K₄HgP₂ (space group #166) by GGA-PBE -> V/N 36.6 Å³/atom; vs experiment: volume 35.78 Å³/atom (diffraction)
CoNbCl6 (space group R3) by r2SCAN+U+rVV10 -> V/N 23.6 Å³/atom
FeNbI₄F₂ (space group #12) by r²SCAN -> V/N 29.9 Å³/atom
herbertsmithite (Cu₃Zn(OH)₆Cl₂) by r²SCAN -> V/N 10.5 Å³/atom; vs experiment: volume 10.51 Å³/atom (130 K, diffraction)
Pb₂CdF₆ (space group #189) by r²SCAN -> V/N 14.1 Å³/atom
As (space group R3m) by r2SCAN+rVV10 -> V/N 22.7 Å³/atom; vs experiment: As (R-3m): volume 21.52 Å³/atom (299 K, diffraction)
MgCoH₃ (space group #62) by r²SCAN -> V/N 7.2 Å³/atom
Sr₈Fe₂P₂S₇ (space group #12) by r2SCAN+rVV10 -> V/N 24.9 Å³/atom
Hf₃Nb₂Si₃ (space group #193) by GGA-PBE -> V/N 17.6 Å³/atom
Ni2Ga3 (space group P-3m1) by r²SCAN -> V/N 13.6 Å³/atom; vs experiment: volume 13.89 Å³/atom (diffraction)
BaSr₂Hf₂O₇ (space group #139) by GGA-PBE -> V/N 15.3 Å³/atom
Fe3O4 (space group C2/m) by HSE -> V/N 10.7 Å³/atom; vs experiment: Fe3O4 (Fd-3m): volume 10.49 Å³/atom (diffraction)